First-principles data

According to r²SCAN+rVV10, Al2NiLi (Fm-3m) (keeping the LiPtAl2 lattice) has an average DOS within approximately ±0.2 eV of the Fermi level of 0.258 states/eV per atom, a Fermi velocity averaged over the Fermi surface of 9.354 10⁵ m/s and a largest atomic spin magnetic moment of 0.000 μ_B.
At the DFT (r2SCAN) level, MgHfN2 (R-3m) (at 10 GPa) shows a calculated E_g (direct) of 2.751 eV.
At the HSE12 level, TaRu2 (Cmmm) shows an average DOS within approximately ±0.2 eV of the Fermi level of 0.621 states/eV per atom, a G_H of 111.9 GPa, a Hill-averaged Young's modulus of 297.9 GPa, a polycrystalline Poisson's ratio ν (Hill average) of 0.331, a polycrystalline longitudinal elastic wave velocity v_l of 5.551 km s⁻¹ and an aggregate shear-wave velocity V_S of 2.791 km s⁻¹.
According to hybrid DFT (HSE06), Co2B (dicobalt boride) (I4/mcm) has a volume of 8.7 Å3/atom. In experiments on it, the volume is 8.85 Å³/atom (diffraction).
At the DFT (PBEsol) level, SnGe4S2Te3 (Cm) shows a hole effective mass m_h* harmonically averaged over directions of 0.095 m0.
According to DFT (PBEsol), AlAuTa2 (I4/mmm) has a basal-plane ρλ of 9.792 10⁻¹⁶ Ω m², a ρ × λ parallel to the c axis of 18.46 10⁻¹⁶ Ω m² and a polycrystalline Poisson's ratio ν (Hill average) of 0.371.
According to PBEsol+SOC, WVSe3Te (P3m1) (keeping the NbWSe3Te lattice) has an average DOS within approximately ±0.2 eV of the Fermi level of 0.239 states/eV per atom, a largest atomic spin magnetic moment of 0.819 μ_B and a maximum on-site orbital magnetic moment (absolute value) of 0.006 μ_B.
At the DFT (PBEsol) level, A15 AuTa3 (Pm-3n) (biaxially strained by -0.5% in the (001) plane) shows a volume of 17.2 Å3/atom. As measured, unstrained AuTa3 (Pm-3n) has a volume of 17.78 Å³/atom (diffraction).
According to vdW-DF-cx, ZnTi5 (P4/mmm) has a calculated electronic band gap of 0.00 eV.
According to DFT (PBEsol), PdO2F (C222_1) (keeping the NiO2F lattice) has a lowest zone-center optical phonon frequency (negative if imaginary) of 159.3 cm⁻¹.
According to DFT (PBEsol), elpasolite ScLiK2F6 (Fm-3m) has a volume of 13.4 Å3/atom.
At the HISS level, WAg5 (R32) shows a lowest zone-center optical phonon frequency (negative if imaginary) of 47.14 cm⁻¹.
According to HISS, quaternary Heusler CoFeCrGe has an average DOS within approximately ±0.2 eV of the Fermi level of 0.404 states/eV per atom, a spin polarization around the Fermi energy of 55.30 % and a largest atomic spin magnetic moment of 3.561 μ_B.
At the DFT (LDA) level, TiAl3 (titanium trialuminide) (P-1) shows a calculated electronic band gap of 0.00 eV. Experimentally, TiAl3 (phase not stated) has a band gap of 0 eV (metallic, no gap).
According to hybrid DFT (HSE06), VCdO3 (Cmcm) has a K_0 of 109 GPa.
According to DFT (r2SCAN), BaSrSn2N4 (I-4) has a lowest zone-center optical phonon frequency (negative if imaginary) of 105.2 cm⁻¹, a mean electronic dielectric constant ε_∞ of 6.058 and a n_avg (long-wavelength limit, mean over directions) of 2.461.
According to vdW-DF3-opt1, NiCaC2 (Amm2) has a volume of 12.2 Å3/atom.
According to DFT (PBEsol), YNa2SbTe4 (P2/m) has a hole effective mass m_h* harmonically averaged over directions of 0.295 m0, a G_H of 18.24 GPa, a Hill-averaged Young's modulus of 45.83 GPa, a polycrystalline Poisson's ratio ν (Hill average) of 0.257 and a polycrystalline longitudinal elastic wave velocity v_l of 3.284 km s⁻¹.
According to HISS+SOC, HgCd2S2Se (R3m) has a second-order elastic constant C13 of 43.57 GPa, a second-order elastic constant C33 of 98.91 GPa, a second-order elastic constant C44 of 16.40 GPa, a polycrystalline Poisson's ratio ν (Hill average) of 0.360, a polycrystalline longitudinal elastic wave velocity v_l of 3.808 km s⁻¹ and an aggregate shear-wave velocity V_S of 1.782 km s⁻¹.
At the MACE-MPA-0+D3(BJ) (machine-learned potential) level, RuSrTeO6 (P312) (-2.4% axial strain along [0001] at fixed cross-section) shows a lowest zone-center optical phonon frequency (negative if imaginary) of 128.1 cm⁻¹.
At the hybrid DFT (HSE06) level, TlAcTe2 (R-3m) shows a calculated electronic band gap of 1.86 eV.
According to HSE06+D3(BJ), VCu2S4 (P-42m) (biaxially strained by +1.6% in the (001) plane) has a lowest zone-center optical phonon frequency (negative if imaginary) of 73.37 cm⁻¹.
At the DFT (PBEsol) level, InPd2Au2 (C2/m) shows an average DOS within approximately ±0.2 eV of the Fermi level of 0.373 states/eV per atom, a G_H of 33.31 GPa, a Hill-averaged Young's modulus of 93.64 GPa, a direction-averaged ρλ of 9.145 10⁻¹⁶ Ω m², a polycrystalline Poisson's ratio ν (Hill average) of 0.405 and a polycrystalline longitudinal elastic wave velocity v_l of 3.793 km s⁻¹.
At the hybrid DFT (HSE06) level, HgZn3STe3 (P3m1) (+0.8% biaxial strain in the (10-10) plane) shows a calculated electronic band gap of 0.46 eV.